DFT results

* BiRuAl2S6 (R3), at 5 GPa: r²SCAN calculated band-gap energy 0.00 eV
* triclinic B4N2AsP (P1, #1): GGA-PBEsol calculated band-gap energy 0.00 eV
* alpha-Si3N4 (P31c, #159), -1.6% uniaxial strain along [11-20]: HSE06@PBE calculated band-gap energy 6.16 eV [experimental value: unstrained Si3N4 (P31c): optical gap 5.6 eV (powder, diffuse reflectance edge)]
* Si8C7Ge (P3m1), at 4 GPa: GFN1-xTB (tight binding) calculated band-gap energy 0.00 eV
* trigonal GaAl2BN4 (P3m1, #156), at 9 GPa: GLLB-SC calculated band-gap energy 5.63 eV
* rhombohedral In3GaO6 (indium gallium oxide) (R3, #146), -1.2% biaxial strain in the (0001) plane: HSEsol calculated band-gap energy 2.70 eV
* tetragonal Pb2GaNbO6 (lead gallium niobium oxide) (P4/mmm, #123), +0.5% biaxial strain in the (100) plane: HSE06@PBE calculated band-gap energy 2.76 eV
* orthorhombic intermetallic Ca2AgPb (Amm2, #38): GGA-PBE calculated band-gap energy 0.00 eV
* orthorhombic Sr2Zr2O3S3 (Pmmm, #47): GGA-PBE calculated band-gap energy 0.95 eV
* Li2HSeCl (Imma): GGA-PBEsol calculated band-gap energy 3.09 eV
* trigonal YScAlN3 (yttrium scandium aluminum nitride) (P3m1, #156), +1.2% uniaxial strain along [1-100]: GW (G0W0@LDA) calculated band-gap energy 1.12 eV
* akimotoite (MgSiO3) (R-3, #148): HSE06@PBE calculated band-gap energy 8.39 eV [experimental value: MgSiO3 (enstatite, Pbca): band gap 8.8 eV (300 K, normal-incidence specular reflectance)]
* orthorhombic Ge2N2O (Cmc21, #36), -1.6% biaxial strain in the (001) plane: GLLB-SC calculated band-gap energy 4.90 eV
* monoclinic Ru4GeSi3 (P21, #4): AM05 calculated band-gap energy 0.15 eV
* tetragonal Pd2NiGe2Si (P-4m2, #115), -3.6% biaxial strain in the (001) plane, other dimensions held: GGA-PBE calculated band-gap energy 0.00 eV
* tetragonal Zr2N2O (I4/mmm, #139), at 3 GPa: GW (G0W0@PBEsol) calculated band-gap energy 2.73 eV
* orthorhombic InAl2As2Sb (Imm2, #44), +1.6% uniaxial strain along [010], other dimensions held: HSE calculated band-gap energy 1.29 eV
* 2H-CuScO2: r²SCAN calculated band-gap energy 2.57 eV [experimental value: CuScO2 (phase not stated): optical gap 3.3 eV]
* tetragonal BaTiO3 (P4mm, #99), +1.2% biaxial strain in the (110) plane: GW (G0W0@PBEsol) calculated band-gap energy 3.43 eV [experimental value: unstrained BaTiO3 (tetragonal, P4mm): band gap 3.3 eV]
* α-MnTe, no spin: GGA-PBE calculated band-gap energy 0.00 eV [experimental value: MnTe (hexagonal, P63/mmc): optical gap 1.25 eV (300 K, optical absorption and reflection)]
* trigonal WMoSe3Te (P3m1, #156), -2.4% biaxial strain in the (0001) plane: PBE+D3(BJ) calculated band-gap energy 0.51 eV
* orthorhombic RbAuSe (rubidium gold selenide) (Cmcm, #63), +4.5% shear strain between [001] and [010]: PBE0@PBE calculated band-gap energy 3.32 eV
* α-SnCN2H5I3 (Amm2, #38), +1.5% uniaxial strain along [010]: HSE06@PBE calculated band-gap energy 1.21 eV
* tetragonal Cs2PbSnBr6 (cesium lead tin bromide) (P4/mmm, #123), P4/mmm order with 33% unlike pairs: HSEsol calculated band-gap energy 1.39 eV
* LaAlInN3 (P3m1): PBE+SOC calculated band-gap energy 0.59 eV
* Ga2SeS, ultrathin sheet: LDA calculated band-gap energy 2.33 eV
* Cd2Zn2PbGeO8 (Pmm2), +3% shear strain between [100] and [010]: PBE+D3 (remark: doubtful: the gap is so narrow that the bands may be crossed or inverted) calculated band-gap energy 0.07 eV
* hexagonal KNbNCl (P-6m2, #187): GGA-PBE calculated band-gap energy 0.00 eV
* monoclinic MgPb4Se3Te2 (Cm, #8), +1.5% shear strain between [100] and [010]: HSE06@PBE calculated band-gap energy 1.17 eV
* SbIn (C2/m): r²SCAN calculated band-gap energy 0.00 eV [experimental value: SbIn (zincblende, F-43m): band gap 0.17 eV (300 K)]
* fluorite ZrO2, at 6 GPa: HSE06@PBE calculated band-gap energy 5.41 eV [experimental value: ZrO2 (cubic fluorite, Fm-3m) at ambient pressure: band gap 5.8 eV (indirect)]
* CuAu-ordered InGaP2 (P-4m2, #115): revPBE calculated band-gap energy 1.09 eV [experimental value: Ga0.5In0.5P (alloy, F-43m): band gap 1.9 eV (298 K, direct, random alloy (disordered Ga/In))]